First-principles data

formula, space group, system, method, result, expt.
MgAgCu, "Imma, #74", [010] axis strained uniaxially by +1%, PET-OMAD-S (machine-learned potential), "energy relative to the unstrained cell 0.479 meV/atom; uniaxial stress, positive in tension 0.931 GPa", -
CsRbPtCl6, F-43m, at 4 GPa, DFT-PBEsol, lattice constant a 9.479 Å; density 4.883 g/cm³; mean distance to the nearest neighbour 2.541 Å; shortest distance from Cs to its first shell of neighbours 3.352 Å; longest distance from Cs to its first shell of neighbours 3.352 Å; change in volume -16.09 %, -
ZrSiTe, "P4/nmm, #129", "(100) biaxial strain, ε = +0.5%", DFT (LDA), volume 20.2 Å³ per atom, "unstrained ZrSiTe (P4/nmm): volume = 21.66 Å³/atom (295 K, diffraction)"
SnPb5Si2, "P3m1, #156", -, DFT-PBE, volume 36.3 Å³ per atom, -
moissanite-6H (SiC), -, -, DFT-PBEsol, density 3.223 g/cm³; mean distance to the nearest neighbour 1.885 Å; lattice constant a 3.078 Å; lattice constant c 15.10 Å; shortest distance from Si to another atom 1.884 Å, "density = 3.217 g/cm³ (6H, X-ray), a = 3.078, c = 15.102 Å (6H, X-ray diffraction)"
AgBiO2, P63/mmc, -, PET-OMat-S+D3(BJ) (machine-learned potential), volume 18.4 Å³ per atom, -
ScGaAlN3, "Cmcm, #63", -, SevenNet-l3i5 (machine-learned potential), formation energy -1.01 eV per atom, -
CaMnSiO5, "C2/c, #15", -, PBE+U, volume 11.3 Å³ per atom, -
TiSiO4, "R-3m, #166", pressurized to 8 GPa, DFT-PBE, calculated band gap 3.34 eV, -
Al2AsSb, R3m, -, DFT-r2SCAN, elastic constant C33 131.1 GPa; elastic constant C44 32.89 GPa; Poisson's ratio (Hill average) 0.255; Vickers hardness (empirical estimate) 5.648 GPa; longitudinal speed of sound in a polycrystal 5.340 km/s; transverse speed of sound in a polycrystal 3.064 km/s, -
BaFe2P2O8, "P-1, #2", [010] axis strained uniaxially by +0.8%, DFT-PBE, magnetic moment 0.62 μB per atom, -
Ca2Cd2AlAs, P-6, -, PET-OMat-S (machine-learned potential), bulk modulus 45 GPa, -
ordered Ga0.75Al0.25As, "Pmm2, #25", -, DFT-PBEsol, volume 22.8 Å³ per atom, -
MoTiN2, "C2, #5", -, PET-OMat-S (machine-learned potential), lowest optical phonon at the zone centre (negative if imaginary) -173.7 cm⁻¹, -
Li2BiNbO6, "R-3, #148", -, TPSS, calculated smallest direct gap 1.879 eV, -
ordered Cd0.2Zn0.8Se, "I-4m2, #119", [110]–[001] shear strain: +2.25%, DFT-PBE, hole mass (harmonic mean over directions) 0.216 m_e; energy relative to the unstrained cell 1.263 meV/atom; shear stress 0.721 GPa, -